Simulation summary

r2SCAN run on Ta5Ni2C5 (space group I4/mmm) finished: volume = 11.2 Å³/atom
a photovoltaic cell's simulation (drift-diffusion, with HSE06's gap and AMSET on r2SCAN's bands) run on MgZnSnSiAs4 (space group I-4), light: sun, lifetime: 1, gap: HSE06, bands: semilocal finished: power conversion efficiency (PCE) under sunlight = 19.1 %, open-circuit photovoltage under sunlight = 0.90 V, J_sc/P_in under sunlight = 264 mA/W, fill factor under solar illumination = 81 %
r2SCAN+U run on NiV2Cl6 (space group R-3) finished: formation enthalpy = -1.42 eV per atom
the learned potential PET-MAD, at its own relaxed structure and not DFT's run on GaSi3N5 (space group C2/m) finished: equilibrium volume predicted by a machine-learned interatomic potential = 11.22 Å³/atom, MLFF-predicted E_form after MLFF relaxation = -1.033 eV per atom, MLIP energy above competing phases (MLIP-relaxed structures) = 99 meV atom⁻¹
r2SCAN run on (010) Cs15Bi(PO4)4Se4 surface (space group P1) finished: surface energy per unit area = 0.21 J m-2
r2SCAN run on Ca2SiO4 (space group Pc) finished: density = 2.92 g/cm3, decomposition energy (negative if stable) = 297 meV atom⁻¹, cohesive energy E_c = 5.92 eV per atom; vs expt.: Ca2SiO4 (phase not stated): density 2.97 g/cm³ (293 K, approximate)
r2SCAN run on CaCoCrWSe6 (space group P-1) (remark: the magnetic order is undecided) finished: net magnetization = 0.21 μB/atom
r2SCAN+U run on Lu4Co3RuO14 (space group R-3m) finished: density = 8.46 g/cm3, decomposition energy (negative if stable) = 25 meV atom⁻¹
r2SCAN+U run on LaMo2O6 (space group Pc) finished: volume = 13.3 Å³/atom
r2SCAN run on Pd2InSb (space group Pmn21) finished: modulus of rigidity (G) = 35 GPa, tensile modulus = 96 GPa
r2SCAN+U run on Cu4MnTiO6 (space group Cm) finished: formation enthalpy = -1.58 eV per atom
r2SCAN+rVV10 run on Si2CO2 (space group I41/amd) finished: computed energy band gap = 3.20 eV
r2SCAN+U+rVV10 run on BiTi2O5 (space group P21/m) finished: volume = 13.3 Å³/atom
r2SCAN+rVV10 run on RuPd3P5 (space group Cc) finished: volume = 15.6 Å³/atom
r2SCAN run on Sc4B3Bi (space group P321) finished: volume = 18.9 Å³/atom
PBEsol+DMFT at 600 K with a fixed double counting, paramagnetic run on La2CoSb4 (space group P-4m2), double counting: fixed, kelvin: 600 finished: energy gap from paramagnetic DMFT = 0.0 eV, DMFT mass renormalization = 1.70, Sommerfeld coefficient γ per formula unit from DMFT = 28.6 mJ/(mol K²), largest long-lived local moment of the paramagnet along a single axis from dynamical mean-field theory = 0.70 μ_B, max. local √⟨m_z²⟩ (DMFT) = 1.55 μ_B
r2SCAN run on NaCl-type LaP, no spin finished: bulk modulus K = 76 GPa; vs expt.: LaP (Fm-3m): bulk modulus 67 GPa
PBEsol run on Ti3Mn4Al (space group Im-3m) finished: formation enthalpy = -0.25 eV per atom
r2SCAN+U run on MnFeGa2Rh4O12 (space group Pmm2) finished: bulk modulus K = 218 GPa
r2SCAN run on AuGaSiO5 (space group P2/m) finished: volume = 12.7 Å³/atom
r2SCAN run on Cd4BeO5 (space group P-421m) finished: net magnetization = 0.00 μB/atom
the RPA on formation and cohesion (on r2SCAN's orbitals) run on SiB2CS2 (space group R3m) finished: E_f (RPA) = -0.45 eV per atom, cohesive energy E_coh from ACFDT-RPA = 5.16 eV per atom
PBEsol run on NbMn2 Laves phase finished: modulus of rigidity (G) = 81 GPa, tensile modulus = 220 GPa
r2SCAN run on B20 RhSi (space group P213) finished: net magnetization = 0.00 μB/atom
r2SCAN run on Ba2Ru2ZnSb4 (space group P2/m) finished: volume = 27.0 Å³/atom
r2SCAN run on hexagonal FeGe (space group P6/mmm) (remark: the magnetic order is undecided) finished: maximum atomic magnetic moment μ_max = 2.34 μ_B, μ_0M_s = 0.00 T, spin polarization ratio at the Fermi energy (absolute value) = 0.00 %, energy of the lowest non-ferromagnetic order relative to the ferromagnetic state = -1 meV per magnetic atom; vs expt.: ordered moment 1.6 μB (single crystal, for Fe, 4.2 K, single-crystal neutron diffraction); FeGe (cubic B20, P213): saturation moment per atom 0.5 μB
r2SCAN run on wurtzite LaN (space group P63mc) finished: volume = 21.9 Å³/atom; vs expt.: LaN (Fm-3m): volume 18.30 Å³/atom (diffraction)
r2SCAN, by a search for non-collinear orders run on MnHfN2 (space group I41/amd) finished: net moment μ_net with unconstrained spin directions = 4.51 μB per formula unit
r2SCAN+rVV10 run on CuFe2GeC2O4F12 (space group C2/c) finished: density = 3.32 g/cm3, decomposition energy (negative if stable) = 39 meV atom⁻¹, cohesive energy E_c = 4.69 eV per atom
r2SCAN run on AgInCr4S8 (space group F-43m) finished: density = 4.24 g/cm3, decomposition energy (negative if stable) = -41 meV atom⁻¹, cohesive energy E_c = 4.01 eV per atom
r2SCAN+rVV10 run on GeMo2O7 (space group P21) finished: density = 5.84 g/cm3, decomposition energy (negative if stable) = 33 meV atom⁻¹, cohesive energy E_c = 5.63 eV per atom, density of states at the Fermi level = 0.11 per eV per atom
r2SCAN+rVV10 run on In4As2Se3 (space group P1) finished: net magnetization = 0.00 μB/atom